Calculations on CaAg (space group Cmcm) with GGA-PBEsol (remark: without LO-TO splitting) yield a highest Γ-point phonon frequency of 180 cm^-1. With rVV10, we obtain for ZrTe2 (zirconium ditelluride) (space group #166) (remark: without LO-TO splitting) a highest Γ-point phonon frequency of 209 cm^-1. With PET-OMat-S (machine-learned potential), we obtain for ZnFe6Ge (space group #123) (remark: without LO-TO splitting) a highest Γ-point phonon frequency of 279 cm^-1. Calculations on SiO2 (silicon dioxide) (space group #5) with DFT-LDA (remark: without LO-TO splitting) yield a highest Γ-point phonon frequency of 1174 cm^-1. Measurements on SiO2 (P42/mnm) find a highest zone-centre phonon of 966.2 cm⁻¹ (Raman).